As3 B3 Ga1 Sb1 (space group Ima2, #46) by MACE-MPA-0 (machine-learned potential) -> Voigt–Reuss–Hill shear modulus 39.17 GPa, Young's modulus E in the Hill approximation 102.6 GPa, highest zone-center phonon frequency of the computed cell 467.1 cm-1, energy relative to the R3m ordering 25.72 meV atom⁻¹
2H-MoSe₂, P = 1 GPa by rev-vdW-DF2 -> Voigt–Reuss–Hill shear modulus 40.03 GPa, Young's modulus E in the Hill approximation 97.64 GPa, second-order elastic constant C11 184.8 GPa, second-order elastic constant C12 45.03 GPa, second-order elastic constant C13 16.94 GPa; vs measured: MoSe2 (P63/mmc) at ambient pressure: C11 = 191 GPa (single crystal, micro-Brillouin light scattering), C12 = 49 GPa (single crystal, micro-Brillouin light scattering)